We ran DFT (PBEsol) on a (010) film of BaMgF4 (about 7 Å thick) and found that its E_vac − E_VBM is 8.28 eV.

When a (101)-oriented film of intermetallic Mg3AuAg2 (~9 Å thick ({310} of the parent cubic lattice)) is calculated with DFT (PBEsol), the D(E) averaged from about 0.2 eV below to about 0.2 eV above EF is 0.361 states/eV per atom.

When a neutral Pt interstitial in intermetallic La2Ir3PtSn4 in P-4m2, tetragonal (30-site supercell, all Δμ = 0 relative to the elemental phases) is calculated with MACE-MPA-0 (machine-learned potential) (remark: doubtful), the defect formation enthalpy ΔHf is -0.11 eV.

When keatite (SiO2) is calculated with DFT (PBEsol), the enthalpy of formation is -2.85 eV per atom. As measured, SiO2 (P3221) has a formation enthalpy of -910.6 kJ/mol (298.15 K, CODATA key value).

We ran DFT-LDA on a neutral P-on-Sn antisite defect (3-fold site) in tin phosphide Sn3P4 in R-3m, rhombohedral (28-atom cell, Sn-rich growth conditions) (remark: doubtful: it includes the strain energy of another functional's geometry) and found that its defect formation enthalpy ΔHf is 0.74 eV.

We ran SevenNet-0+D3(BJ) (machine-learned potential) on Cd substituting for In in barium indium phosphide Ba3In2P4 in C2/c, monoclinic (1/8 substitution) and found that its substitutional energy is 0.35 eV.

We ran DFT (r2SCAN) on La2Ni2Pd4B in I4/mmm and found that its calculated band-gap energy is 0.00 eV.

We ran HSE12s on a (010)-oriented film of Sc2ZrNiAu2Al3 (approximately 12 Å in thickness, {10-10}-oriented in the parent hexagonal frame, copper in place of the outermost gold) and found that its vacuum work function is 3.69 eV.

We ran r2SCAN+rVV10 on a neutral Tc-on-Cl antisite in CoTcCl6 in P-31m (24-atom cell) (remark: doubtful) and found that its total spin magnetic moment of the cell is 8 μ_B.

When the (11-20) surface of PtAgCu5Al in R3m (8.3 Å film) is calculated with hybrid DFT (HSE06), the vacuum work function is 4.70 eV.

We ran AM05 on the (0 1 0) surface plane of intermetallic SrPtZn in Pnma, orthorhombic (film 6.7 angstroms in thickness) and found that its surface energy is 1.07 J/m^2.

We ran DFT-LDA on the (0 1 0) surface plane of Mo2P3As in Cm, monoclinic (film 4.7 angstroms in thickness) and found that its vacuum work function is 4.60 eV.

We ran DFT-LDA on Ga3AlN2As2 in P3m1, trigonal and found that its D(E) averaged from about 0.4 eV below to about 0.4 eV above EF is 0.126 states/eV per atom.

When Ca substituting for Sc (site 1 of 2) in cubic Sc2O3 in Ia-3 (1 in 16) is calculated with hybrid DFT (HSE06), the calculated electronic gap between occupied and empty levels is 0.000 eV.

When the (0 0 1) surface plane of intermetallic Pd7Cu4In in P-1, triclinic (film 13.2 angstroms in thickness) is calculated with optPBE-vdW, the vacuum work function is 5.10 eV.

When a neutral missing N atom in tungsten nitride W2N in P6_3/mmc, hexagonal (periodic cell with 24 atoms) is calculated with HISS, the D(E) averaged from about 0.4 eV below to about 0.4 eV above EF is 0.463 states/eV per atom.

We ran TASK on the (11-20) surface plane of magnesium zinc phosphide MgZn2P2 in P-3m1, trigonal (film 5.9 angstroms in thickness) and found that its electron affinity is 3.40 eV.

When Bi substituting for S (next to 1 Ag, 1 Cd and 2 In) in silver cadmium indium sulfide AgCd2InS4 in Cm, monoclinic (1/16 substitution) is calculated with hybrid DFT (HSE06) (remark: doubtful: the cell isn't fully relaxed), the substitutional energy is 2.37 eV.

When a neutral Zr-on-Hf antisite defect in intermetallic HfZrAuAg in P4mm, tetragonal (periodic cell with 32 atoms) is calculated with DFT (PBEsol), the D(E) averaged from about 0.4 eV below to about 0.4 eV above EF is 0.517 states/eV per atom.

We ran hybrid DFT (HSE06) on S substituting for O (4-fold site) in BaCa2MgSi2O8 in P-3, trigonal (4.17% S doping) and found that its lattice parameter a is 5.493 Å, its length of lattice vector c is 6.861 Å, its mean distance between the dopant and the closest atom is 2.079 Å and its atomic volume change ΔΩ/Ω0 is 4.036 %.

When a nanosheet of Ta2MoS5Se in Cm, monoclinic (1L nanosheet) is calculated with rVV10, the cleaving energy is 0.47 J/m^2.

We ran rVV10 on Sb substituting for Sn in VSnS2Se2 in P-3m1, trigonal (1/4 substitution) and found that its D(E) averaged from about 0.4 eV below to about 0.4 eV above EF is 0.504 states/eV per atom, its spin polarization near EF is 60.83 %, its total spin magnetic moment of the cell is 4.158 μ_B and its maximum local spin moment is 1.218 μ_B.

We ran DFT (r2SCAN) on the (1 0 0) surface plane of intermetallic TaMo3 in C2/m, monoclinic (film 6.3 angstroms in thickness) and found that its mean NN distance is 2.529 Å, its slab thickness d between the centres of the outermost atoms is 4.676 Å and its shortest interatomic contact is 2.427 Å.

We ran DFT (PBEsol) on the (0 0 1) surface plane of barium silver fluoride BaAgF5 in P-1, triclinic (film 7.6 angstroms in thickness) and found that its electron affinity is 6.90 eV.